Simulation summary

BiSb3S6 [P21/m], Ge-on-Sb substitution (site 1 of 3), 1 of 12 replaced
functional: HSE06
calculated widest band gap in the vicinity of the Fermi level: 1.338 eV
calculated HOMO-LUMO energy gap ΔE_HL: 0.000 eV

ordered ZnS0.125Se0.875 [Cm]
functional: LDA
calculated widest band gap in the vicinity of the Fermi level: 1.179 eV
calculated HOMO-LUMO energy gap ΔE_HL: 1.179 eV

In3GaAl3N7 [Cm], neutral Ga-on-Al antisite (site 3 of 3), 42-atom supercell
functional: HSE06
calculated widest band gap in the vicinity of the Fermi level: 2.074 eV
calculated HOMO-LUMO energy gap ΔE_HL: 2.074 eV

Hf2Pt2AlSb [Fdd2], neutral Hf vacancy, 24-atom cell
functional: r²SCAN
remark: doubtful: the moment doesn't fit the electron count, so bands are partly filled on this k-mesh
calculated widest band gap in the vicinity of the Fermi level: 0.831 eV
calculated HOMO-LUMO energy gap ΔE_HL: 0.000 eV

B4PAsSb2 [I-42m]
functional: TM
calculated widest band gap in the vicinity of the Fermi level: 0.611 eV
calculated HOMO-LUMO energy gap ΔE_HL: 0.611 eV

BiI [P-1]
functional: HSE06+D3(BJ)
calculated widest band gap in the vicinity of the Fermi level: 1.162 eV
calculated HOMO-LUMO energy gap ΔE_HL: 1.162 eV
expt.: BiI (C2/m): band gap 0.14 eV (ARPES on cleaved)

Fr2PdBr6 [Fm-3m], Cu-on-Pd substitution, 1 of 4 replaced
functional: DD-r2SCANH
remark: doubtful
calculated widest band gap in the vicinity of the Fermi level: 1.070 eV
cell spin magnetic moment: 3 μ_B

Lu2ZnO4 [C2/m]
functional: r2SCAN+D3(BJ)
calculated widest band gap in the vicinity of the Fermi level: 3.234 eV
calculated HOMO-LUMO energy gap ΔE_HL: 3.234 eV

ZrBr2I2 [P-1], Ti-on-Zr substitution, 1 of 6 replaced
functional: HSE06+D3(BJ)
calculated widest band gap in the vicinity of the Fermi level: 2.238 eV
calculated HOMO-LUMO energy gap ΔE_HL: 2.238 eV

CsRbAuP [Amm2]
functional: r²SCAN
calculated widest band gap in the vicinity of the Fermi level: 0.951 eV
calculated HOMO-LUMO energy gap ΔE_HL: 0.951 eV

Ca2H3Br [P-3m1], neutral Ca vacancy, 54-atom supercell
functional: TASK
remark: doubtful: the cell, or its vacuum, may be too small for this result
calculated widest band gap in the vicinity of the Fermi level: 3.905 eV
calculated HOMO-LUMO energy gap ΔE_HL: 3.905 eV

AgPbAsS3 [P21/c]
functional: B1WC
calculated widest band gap in the vicinity of the Fermi level: 2.180 eV
calculated HOMO-LUMO energy gap ΔE_HL: 2.180 eV

Pb6S2Se3Te [P3m1]
functional: HSE06
calculated widest band gap in the vicinity of the Fermi level: 0.884 eV
calculated HOMO-LUMO energy gap ΔE_HL: 0.884 eV

Ca2BiSbO6 [R-3], S substituting for O, 16.7% S
functional: r²SCAN
calculated widest band gap in the vicinity of the Fermi level: 2.716 eV
calculated HOMO-LUMO energy gap ΔE_HL: 2.716 eV

IrSe2 [Pnma], In-on-Ir substitution (site 2 of 2), 1 of 16 replaced
functional: HSE06
calculated widest band gap in the vicinity of the Fermi level: 0.787 eV
calculated HOMO-LUMO energy gap ΔE_HL: 0.787 eV
expt.: undoped IrSe2 (Pnma): optical gap 1.0 eV (300 K, direct, approximate)

HfSnPtSe6, Pb-on-Sn substitution in a sheet, 1 of 4 replaced
functional: HSE06
calculated widest band gap in the vicinity of the Fermi level: 1.040 eV
calculated HOMO-LUMO energy gap ΔE_HL: 1.040 eV

Ga3AlAsSb3 [Pmm2], Mg substituting for Ga (next to 4 Sb), 1 in 12
functional: HSE06
calculated widest band gap in the vicinity of the Fermi level: 0.660 eV
calculated HOMO-LUMO energy gap ΔE_HL: 0.000 eV

Na4TiO4 [P-1], neutral O vacancy (site 4 of 4), 36-atom supercell
functional: PBE0
calculated widest band gap in the vicinity of the Fermi level: 2.931 eV
calculated HOMO-LUMO energy gap ΔE_HL: 2.729 eV

CsNbP2O8 [C2/m], N substituting for O (site 1 of 3), 1 in 24
functional: SOGGA
calculated widest band gap in the vicinity of the Fermi level: 1.982 eV
calculated HOMO-LUMO energy gap ΔE_HL: 0.389 eV

tetragonal Zn3P2
functional: r2SCANh
calculated widest band gap in the vicinity of the Fermi level: 1.233 eV
calculated HOMO-LUMO energy gap ΔE_HL: 1.233 eV
expt.: band gap 1.5 eV (300 K, direct)

LiNbO3-type ZnSnO3 [R3c], Ru substituting for Zn, 1 in 8
functional: HSE06
calculated widest band gap in the vicinity of the Fermi level: 2.617 eV
calculated HOMO-LUMO energy gap ΔE_HL: 0.530 eV
cell spin magnetic moment: 0.000 μ_B
maximum local spin moment: 0.000 μ_B
expt.: undoped ZnSnO3 (R3c): band gap 3.4 eV

Ge2N2O [Cmc21], Pt-on-Ge substitution, 1 of 12 replaced
functional: HISS
remark: doubtful: this method may have relaxed the cell to another structure than the given one
calculated widest band gap in the vicinity of the Fermi level: 2.619 eV
calculated HOMO-LUMO energy gap ΔE_HL: 2.619 eV

Mg3CrN4 [Pmn21], Si-on-N substitution (site 1 of 3), 6.25% Si substitution
functional: r²SCAN
calculated widest band gap in the vicinity of the Fermi level: 0.464 eV
calculated HOMO-LUMO energy gap ΔE_HL: 0.354 eV

Rb2As2SSe3 [P1]
functional: r²SCAN
calculated widest band gap in the vicinity of the Fermi level: 1.789 eV
calculated HOMO-LUMO energy gap ΔE_HL: 1.789 eV